{"formula": "LaZnSbO", "sg": "P4/nmm", "case": "(100) surface, 8.4 Å film", "xc": "optB88-vdW", "computed band gap [eV]": 0.61}
{"formula": "ordered GeS0.5Se0.5", "sg": "P21/m, No. 11", "xc": "HSE06@PBE", "computed band gap [eV]": 1.70, "experiment": "GeS0.5Se0.5 (alloy, Pnma): band gap = 1.38 eV (polarised absorption and photoreflectance)"}
{"formula": "paraguanajuatite (bismuth(III) selenide)", "xc": "r2SCAN+D3(BJ)", "computed band gap [eV]": 0.42, "experiment": "band gap = 0.27 eV (tetradymite, 298 K)"}
{"formula": "demicheleite-(Cl) (bismuth sulfide chloride)", "xc": "HSE06@PBE", "computed band gap [eV]": 2.49, "experiment": "band gap = 1.89 eV (SbSI type)"}